DFT results

| crystal | symmetry | system | method | remark | calculated band gap Eg [eV] | experiment |
|---|---|---|---|---|---|---|
| B2 Ga2 N5 Sc1 | R3m | - | HSE06 | - | 3.21 | - |
| NaLiSn4Cl10 | I422 | - | HSE06@PBE | - | 3.63 | - |
| WO2 (tungsten dioxide) | R3m | - | HSE06+D3(BJ) | - | 1.62 | - |
| Sb2 Sc3 Te1 | C2/c | - | SCAN+rVV10 | - | 0.00 | - |
| Sb2 Sn1 Te4 | R-3m | uniaxial [1-100] strain of +1.5%, laterally clamped | HSE06 | - | 0.51 | - |
| C4 O7 S1 | R3 | - | HSE06 | - | 3.57 | - |
| Ca1 Pb1 Sn2 Te4 | Imma | Imma chemical order, 62% hetero-pairs | HSE06 | - | 0.55 | - |
| α-carbon tetrafluoride | C2/c | ε_biax = +1.5% in the (001) plane | HLE17 | - | 11.41 | - |
| Nb1 Ru4 Ta3 | I4/mmm | -0.8% uniaxial strain parallel to [110] | rev-vdW-DF2 | - | 0.00 | - |
| Ir2 Ti1 V1 Y1 | I-4m2 | using the YTiNbIr2 cell parameters | HSE03 | - | 0.00 | - |
| brownmillerite Sr2In2O5 | Ima2 | -1.6% biaxial strain in the (100) plane | PBE0 | - | 2.95 | - |
| β-oxygen (O) | - | - | HSE06+D3(BJ) | - | 4.67 | - |
| Al1 F1 Se1 | P-1 | - | HSE06+D3(BJ) | - | 4.22 | - |
| SiH8 | I-4m2 | at 2 GPa | DD-RSH-CAM | - | 10.28 | - |
| InGa5P2As4 | P3m1 | - | HSE06 | - | 0.95 | - |
| O3-cobalt dioxide | - | - | HSE06+D3(BJ) | doubtful | 2.26 | - |
| Sn4PbSi3 | Amm2 | on the lattice of Sn4GeSi3 | HSE06 | - | 0.00 | - |
| K2 Li2 P2 Sr1 | R-3m | - | r2SCAN+rVV10 | - | 0.00 | - |
| C8H6N2O2S4 | P-1 | at 6 gigapascals | HSE06+D3 | - | 1.30 | - |
| Au2 I4 K1 Tl1 | I222 | ε_biax = -2.4% in the (010) plane | MN12-SX | - | 3.37 | - |
| Ba2 Hf13 O22 | Cmce | - | r2SCAN | - | 0.00 | - |
| Ca2BiI | P4/mmm | P2/m order with 67% unlike pairs | HSE06 | doubtful | 0.32 | - |
| VMn2Si | P4/mmm | +1.5% biaxial strain in the (001) plane | PBEsol+SOC | - | 0.00 | - |
| Pb2TeSe | P4mm | - | HSE06 | - | 0.00 | PbSe0.5Te0.5 (alloy, Fm-3m): band gap 0.3 eV (300 K, optical gap) |
| Mg1 Na1 Sb1 | P4/nmm | - | HSE06@PBE | - | 1.57 | - |
| Be1 Ca1 Te2 | I-42d | - | r2SCAN | - | 2.14 | - |
| Os1 Ru1 Zr8 | P-1 | -1.6% uniaxial strain parallel to [001] | HSE06 | - | 0.00 | - |
| HgCN2 (mercury(II) cyanamide) | P21/c | at 4 gigapascals | r2SCAN+rVV10 | - | 2.07 | - |
| Al3 Ga1 In3 P7 | R3m | ε_biax = -1% in the (0001) plane | HSE06 | - | 1.85 | - |
| CaLa3Pt2Si2 | Pm | - | vdW-DF3-opt1 | - | 0.00 | - |
| CaAt2 (calcium astatide) | P-3m1 | - | HSE06+D3 | - | 3.91 | - |
| BiS2 (bismuth disulfide) | C2/m | - | HSE06+D3 | - | 1.78 | band gap 1.1 eV (monoclinic high-pressure phase, powder, UV-Vis-NIR spectroscopy) |